DFT results

| crystal | symmetry | system | experiment | functional | V/N [Å^3/atom] |
|---|---|---|---|---|---|
| In3As2Sb | I-4m2 | - | - | PBE+D3 | 31.1 |
| Al1 I6 In1 Li2 | Fm-3m | - | - | DFT (PBE) | 42.8 |
| alpha-quartz-type GaAsO4 | P3121 | +1.6% biaxial strain in the (10-10) plane | unstrained GaAsO4 (P3121): volume 13.61 Å³/atom (173 K, diffraction) | PET-MAD-S 1.6 (machine-learned potential) | 14.0 |
| CuI | P4/nmm | - | CuI (F-43m): volume 29.08 Å³/atom (diffraction) | PET-OMAD-S+D3(BJ) (machine-learned potential) | 23.2 |
| Hf2Ti3VN6 | Cm | +1% uniaxial strain along [001] | - | PET-OMAD-S (machine-learned potential) | 10.0 |
| Ge3 N8 Si2 Sn1 | Imm2 | (001) plane strained biaxially by -1% | - | DFT (PBEsol) | 9.8 |
| Hf1 O8 Ti3 | Cmmm | - | - | DFT (PBEsol) | 10.9 |
| Mo1 Na2 O6 Sn1 | R-3 | - | - | DFT (PBE) | 12.3 |
| Au4Ge3Si3 | P-6m2 | - | - | DFT (PBE) | 19.6 |
| kyanite (Al2SiO5) | P-1 | -3% uniaxial strain along [001] | unstrained Al2SiO5 (P-1): volume 9.14 Å³/atom (diffraction) | r2SCAN meta-GGA | 9.0 |
| B2 Cd3 Ni2 Ru2 | P4/mmm | - | - | DFT (PBE) | 13.3 |
| S1 Se1 Sn3 Te1 | P3m1 | - | - | SevenNet-0 (machine-learned potential) | 29.0 |